Calculated properties

Compound  Symmetry  Theory  Remark  E_f [eV/atom]  experiment
tetragonal Nb5Ge3  -  vdW-DF3-opt2  -  -0.49  -
rutile magnesium difluoride  -  LAK  -  -3.94  formation enthalpy = -3.845 eV/atom (298 K)
CoTiO3  R-3  revPBE+D3  D3 may have made this false  -2.02  formation enthalpy = -1207 kJ/mol (298 K)
ScCl3  R-3  PET-MAD (a learned potential that was trained on r2SCAN), at its own relaxed structure and not DFT's  -  -2.45  formation enthalpy = -220.8 kcal/mol (298 K)
tetragonal dysprosium orthovanadate  I41/amd  r2SCAN0  -  -3.35  -
rhombohedral PtTe  R-3m  revTPSS  -  -0.28  -
rock salt sodium bromide  -  r2SCAN0  -  -1.87  formation enthalpy = -361 kJ/mol (compiled standard enthalpy)
orthorhombic BaLa2In2Se7  Pbam  PBE0  -  -1.68  -